First-principles data

Compound; Symmetry; observed; Functional; Remark; Energy of formation [eV per atom]
orthorhombic CuSbS₂; Pmn2₁, orthorhombic; CuSbS2 (Pnma): formation enthalpy = -126.9 kJ/mol (powder, 298 K, EMF with a Cu+ solid electrolyte); DFT (PBEsol); -; -0.22
Cr5Te5S3; Cm; -; DFT (PBEsol); -; -0.33
monoclinic yttrium scandium nitride (YSc₂N₃); C2/m, monoclinic; -; PET-OMat-S (machine-learned potential); -; -1.85
trigonal Na₂Li₂SeS₃; P3m1, trigonal; -; PBE+D3(BJ); doubtful: it includes the strain energy of another functional's geometry; -0.95
orthorhombic Sb₂Se₃; Pnma, orthorhombic; formation enthalpy = -127.6 kJ/mol (orthorhombic, 298 K); DFT-LDA; doubtful: it includes the strain energy of another functional's geometry; -0.21
rhombohedral NaAgTiWO₆; R3, rhombohedral; -; DFT (PBEsol); -; -2.14
orthorhombic Al₄BAs₅; Imm2, orthorhombic; -; DFT-LDA; doubtful: it includes the strain energy of another functional's geometry; -0.28
orthorhombic Sc₂PdCdZn₂ intermetallic; Amm2, orthorhombic; -; PET-OMAD-S (machine-learned potential); -; -0.48
rhombohedral ordered In₀.₇₅Ga₀.₂₅P; R3m, rhombohedral; -; PET-OMat-S (machine-learned potential); -; -0.25
Sb8SeS11; Pm; -; PBE+D3(BJ); -; -0.37
Cd2ZnHgTe4; Cm; -; WC; doubtful: it includes the strain energy of another functional's geometry; -0.32
monoclinic Bi₃SbS₂Te₄; Cm, monoclinic; -; optB88-vdW; doubtful: it includes the strain energy of another functional's geometry; -0.28
InAlS3; R32; -; r2SCAN+D3(BJ); -; -1.05
orthorhombic LaYRe₄Si₂C₂; Amm2, orthorhombic; -; PET-OMat-S (machine-learned potential); -; -0.46
monoclinic ordered Ga₀.₄Al₀.₆As; Cm, monoclinic; -; DFT (PBEsol); doubtful: it relaxed to a cell whose proportions differ from the given one's by over 8%; -0.38
orthorhombic cobalt copper sulfide (CoCu₂S₄); Imma, orthorhombic; -; SevenNet-0 (machine-learned potential); -; -0.21
monoclinic TaNb₃AsP₃; Cm, monoclinic; -; PET-OMat-S (machine-learned potential); -; -0.88
HfMoN2; P-6m2; -; DFT (PBE); doubtful: it includes the strain energy of another functional's geometry; -1.08
monoclinic zinc cadmium mercury sulfide (ZnCd₄HgS₆); Pm, monoclinic; -; WC; doubtful: it includes the strain energy of another functional's geometry; -0.58
orthorhombic Ga₂Al₂SbAs₃; Fmm2, orthorhombic; -; r2SCAN meta-GGA; doubtful: it includes the strain energy of another functional's geometry; -0.45
trigonal Ti₃CN₂; P-3m1, trigonal; -; PET-OMat-S (machine-learned potential); -; -1.50
tetragonal Hf₂GeSiO₈; I-4, tetragonal; -; SevenNet-l3i5+D3(BJ) (machine-learned potential); -; -2.94
PdPtSiGe; Pmc21; -; LAK; doubtful: it includes the strain energy of another functional's geometry; -0.38
SnGe2CSi8; C2; -; TPSS; doubtful: it includes the strain energy of another functional's geometry; 0.19
hexagonal Zr₃C₂N; P6₃22, hexagonal; -; DFT-LDA; doubtful: it includes the strain energy of another functional's geometry; -1.30
monoclinic titanium tantalum niobium carbide (Ti₃Ta₂NbC₆); P2/m, monoclinic; -; DFT (PBEsol); -; -0.85
monoclinic SiGeN₂O; P2₁, monoclinic; -; DFT (PBE); -; -1.01
InGaS2; P-3m1; -; SevenNet-0 (machine-learned potential); doubtful: it includes the strain energy of another functional's geometry; -0.55
monoclinic BaTeO₃; P2₁/m, monoclinic; -; MACE-MPA-0 (machine-learned potential); -; -2.11
hexagonal KCaCO₃F; P-6m2, hexagonal; -; DFT-LDA; doubtful: it includes the strain energy of another functional's geometry; -2.72
In2Ga2PAs3; C2; -; PET-MAD-S 1.6+D3(BJ) (machine-learned potential); -; -0.40
cubic iridium carbide (Ir₄C); Pm-3m, cubic; -; r2SCAN meta-GGA; doubtful: it includes the strain energy of another functional's geometry; 0.70